Computed values

monoclinic PdPtGeSi (#6), uniaxial strain ε = +2% along [001] by AM05 => mean density of states in a window of roughly ±0.2 eV centred on EF 0.277 states/eV per atom
tetragonal GaNb2 (#139) by r²SCAN => ΔHf -0.24 eV atom⁻¹
rhombohedral Fe3Cr5Mn3Si5 (#160), (0001) plane strained biaxially by -3% by r²SCAN (remark: doubtful) => V/N 11.3 Å³/atom
trigonal Be5Cd3S4Se4 (#156), 4 GPa by PBEsol => electron band mass 0.21 m₀
monoclinic Pt2K2RbCsTe4 (#5), (010) plane strained biaxially by -0.5% by HSE06 => V/N 35.1 Å³/atom
hexagonal PdNiSrGe (#187) by SevenNet-0 (machine-learned potential) => ΔHf -0.54 eV atom⁻¹
tetragonal HgCdPb2Se4 (#121) by PBEsol => crystallographic density Dx 6.484 g/cm³, average nearest-neighbor distance 2.723 angstrom, a 6.366 angstrom, length of lattice vector c 13.19 angstrom, mean distance d_avg of the 4 nearest atoms from the Pb site 2.923 angstrom
orthorhombic Ir3Ni3Cr2 (#69) by PET-OMat-S (machine-learned potential) => V/N 12.7 Å³/atom
tetragonal Bi2NiGd (#129) by r²SCAN => V/N 24.4 Å³/atom
tetragonal Zn4Mn2Sc (#139) by HISS (remark: not the ground state) => magnetic moment per atom 1.12 Bohr magnetons per atom
monoclinic Ba2Mg2PBiO (#8) by r²SCAN => electron band mass 0.34 m₀
rhombohedral AgPtF6 (#148), uniaxial strain ε = +3% along [1-100] by r²SCAN => length of lattice vector c 14.57 angstrom, crystallographic density Dx 6.320 g/cm³, average nearest-neighbor distance 1.975 angstrom, d_min(F–first shell) 1.934 angstrom, maximum distance from F to its first-shell neighbors 1.937 angstrom, mean transverse normal strain -1.089 %
monoclinic C5H4Br2OS2 (#15) by r2SCAN+D3(BJ)-ATM => V/N 15.0 Å³/atom; vs experiment: volume 15.00 Å³/atom (100 K, diffraction)
tetragonal SnZrS4 (#115), uniaxial strain ε = -1% along [001] by SCAN0 => theoretical Eg^dir 2.717 eV
monoclinic InWOBr4 (#12), (100) plane strained biaxially by -4.5% by rev-vdW-DF2 (remark: doubtful) => strain energy per atom 56.38 meV atom⁻¹
monoclinic CoSe2 (#12), 3 GPa by mTASK => theoretical bandgap 0.00 eV; vs experiment: CoSe2 (pyrite, Pa-3) at ambient pressure: band gap 0 eV (a metal, no gap)